We ran MACE-MPA-0 (machine-learned potential) on Cu$_2$ZnSiO$_4$ (P$\bar{3}$m1) and found that its polycrystalline shear modulus in the Voigt-Reuss-Hill approximation is 47.90 GPa, its Young's modulus (Voigt–Reuss–Hill average) is 128.4 GPa, its C11 is 188.6 GPa, its C12 is 76.65 GPa, its C13 is 109.1 GPa and its C33 is 280.0 GPa.

Experimentally, HfO2 (P21/c) has a shear modulus of 109.2 GPa (powder, sonic resonance at room temperature) and a Debye temperature of 484 K (polycrystal, from elastic constants, from sonic-resonance elastic moduli). Experimentally, HfO2 (phase not stated) has a Young's modulus of 220 GPa and a Poisson's ratio of 0.25 (bulk value). We ran SevenNet-0 (machine-learned potential) on HfO$_2$ (Pca2$_1$) and found that its polycrystalline shear modulus in the Voigt-Reuss-Hill approximation is 101.2 GPa, its Young's modulus (Voigt–Reuss–Hill average) is 259.9 GPa, its Poisson's ratio (Hill) is 0.284, its polycrystalline longitudinal elastic wave velocity v$_l$ is 5.689 km s⁻¹, its v$_t$ (polycrystal) is 3.124 km s⁻¹ and its Debye temperature from elastic constants is 462.9 K.

When CaV$_2$O$_6$ (Fm$\bar{3}$m) (on the lattice of CaTa2O6) is calculated with DFT (PBE), the polycrystalline shear modulus in the Voigt-Reuss-Hill approximation is 66.31 GPa, the Young's modulus (Voigt–Reuss–Hill average) is 155.4 GPa, the C11 is 158.8 GPa, the C12 is 38.81 GPa, the C44 is 70.88 GPa and the largest local spin magnetic moment μ$_{spin}$ is 0.141 μB.

We ran SevenNet-l3i5 (machine-learned potential) on TaNb$_2$WRu$_2$ (P4mm) and found that its polycrystalline shear modulus in the Voigt-Reuss-Hill approximation is 28.70 GPa, its Young's modulus (Voigt–Reuss–Hill average) is 82.17 GPa, its C11 is 214.7 GPa, its C12 is 201.8 GPa, its C13 is 182.9 GPa and its C33 is 239.5 GPa.

We ran MACE-MPA-0 (machine-learned potential) on L12 LuAl3 (Pm-3m) (on the lattice of LuGa3) and found that its polycrystalline shear modulus in the Voigt-Reuss-Hill approximation is 59.14 GPa, its Young's modulus (Voigt–Reuss–Hill average) is 140.7 GPa, its C11 is 139.2 GPa, its C12 is 43.83 GPa, its C44 is 68.31 GPa and its Poisson's ratio (Hill) is 0.190.

We ran DFT (PBEsol) on Sc$_5$GaN$_6$ (C2/m) (on the lattice of Sc5InN6) and found that its polycrystalline shear modulus in the Voigt-Reuss-Hill approximation is 121.2 GPa, its Young's modulus (Voigt–Reuss–Hill average) is 295.5 GPa, its Poisson's ratio (Hill) is 0.219, its polycrystalline longitudinal elastic wave velocity v$_l$ is 8.555 km s⁻¹ and its v$_t$ (polycrystal) is 5.131 km s⁻¹.

We ran SevenNet-l3i5 (machine-learned potential) on Sb$_3$N$_5$ (Cmcm) and found that its polycrystalline shear modulus in the Voigt-Reuss-Hill approximation is 67.96 GPa, its Young's modulus (Voigt–Reuss–Hill average) is 177.2 GPa, its Poisson's ratio (Hill) is 0.304, its polycrystalline longitudinal elastic wave velocity v$_l$ is 6.136 km s⁻¹, its v$_t$ (polycrystal) is 3.256 km s⁻¹ and its Debye temperature from elastic constants is 448.5 K.

We ran Stillinger-Weber (force field) on Cd5SeTe4 (R3m) and found that its polycrystalline shear modulus in the Voigt-Reuss-Hill approximation is 21.52 GPa, its Young's modulus (Voigt–Reuss–Hill average) is 55.63 GPa, its C11 is 75.50 GPa, its C12 is 30.56 GPa, its C13 is 27.70 GPa and its C33 is 78.59 GPa.

When langasite-type Sr$_3$Al$_3$Si$_2$TaO$_{14}$ is calculated with SevenNet-l3i5+D3(BJ) (machine-learned potential), the polycrystalline shear modulus in the Voigt-Reuss-Hill approximation is 51.71 GPa, the Young's modulus (Voigt–Reuss–Hill average) is 133.0 GPa, the C11 is 155.0 GPa, the C12 is 63.90 GPa, the C13 is 76.16 GPa and the C33 is 199.4 GPa.

When CoZn$_2$Te$_3$ (Imm2) is calculated with MACE-MPA-0 (machine-learned potential), the polycrystalline shear modulus in the Voigt-Reuss-Hill approximation is 19.66 GPa and the Young's modulus (Voigt–Reuss–Hill average) is 51.21 GPa.

When ordered InSe$_{0.5}$S$_{0.5}$ (P3m1) is calculated with PBE+D3(BJ), the polycrystalline shear modulus in the Voigt-Reuss-Hill approximation is 16.49 GPa, the Young's modulus (Voigt–Reuss–Hill average) is 41.76 GPa, the C11 is 70.11 GPa, the C12 is 24.61 GPa and the C13 is 14.51 GPa.

We ran PET-OMat-S+D3(BJ) (machine-learned potential) on ZnSnN$_2$ (F$\bar{4}$3m) and found that its polycrystalline shear modulus in the Voigt-Reuss-Hill approximation is 61.71 GPa, its Young's modulus (Voigt–Reuss–Hill average) is 160.0 GPa, its maximum phonon frequency at Γ (simulation cell) is 617.2 cm⁻¹ and its ΔE relative to the R3m configuration is 7.082 meV/atom.